Crystal; Symmetry; Case; Functional; Remark; Result; observed
TaMoN₂ (112̄0); P6̄m2, No. 187; t_film = 4.3 Å; PBEsol; -; WF 3.96 eV; -
C40 TaSi2; P6422; -; HSEsol; -; bulk elastic modulus 210 GPa; bulk modulus = 192.5 GPa (295 K, resonant ultrasound spectroscopy)
MgCdHg6Se8; Amm2; neutral Cd-on-Hg antisite (site 3 of 3), 32-atom cell; HSE06; -; "calculated largest gap near EF 0.489 eV; calculated HOMO-LUMO gap 0.489 eV"; -
BaGe₇P₁₂; R3̄, No. 148; -; PBEsol; -; bulk elastic modulus 46 GPa; -
TaNb₂MoW₁₂; Fmmm, No. 69; -; HSE06; doubtful: it includes the strain energy of another functional's geometry; E_mix (ref. NbMoW₆ and TaNbW₆, both Pmmm) -0.223 meV per atom; -
CoNi2; C2/c; (110) surface, 10.6 Å film; PBEsol; -; "N(E) within ~0.2 eV of EF 1.305 states/eV per atom; spin polarization P close to the Fermi level -73.09 %; highest spin magnetic moment among all atomic sites 1.782 μ_B"; -
perovskite YGaO₃; -; -; PBEsol; -; electron band mass 0.46 m_0; -
ordered Ga₀.₅Al₀.₅As₀.₅Sb₀.₅ (010); Cm, No. 8; t_film = 10.6 Å; PET-MAD-S 1.6 (machine-learned potential); -; surface energy γ 0.27 J/m2; -
ordered SnS₁.₅Se₀.₅; C2, No. 5; substitutional tellurium on the sulfur site (TeS) (site 2 of 2), on 1 of 18 sublattice sites; GW (G0W0 from r2SCAN); -; "calculated largest gap near EF 2.772 eV; calculated HOMO-LUMO gap 2.772 eV"; -
Hf₂Si; -; slab model of the (101̄0) surface, approx. thickness 12 Å, Zr instead of the outermost Hf; HSE06; -; calculated band gap Eg 0.00 eV; -
RbScCr₂O₈; C2/m, No. 12; neutral chromium self-interstitial (Crᵢ), 36 atoms per supercell; PBEsol; -; "net μ_spin per cell 6 μ_B; highest spin magnetic moment among all atomic sites 2.752 μ_B"; -
BeCdSe₂ (110); Pmc2₁, No. 26; t_film = 13.5 Å; r2SCAN-L; doubtful: it includes the strain energy of another functional's geometry; surface energy γ 0.29 J/m2; -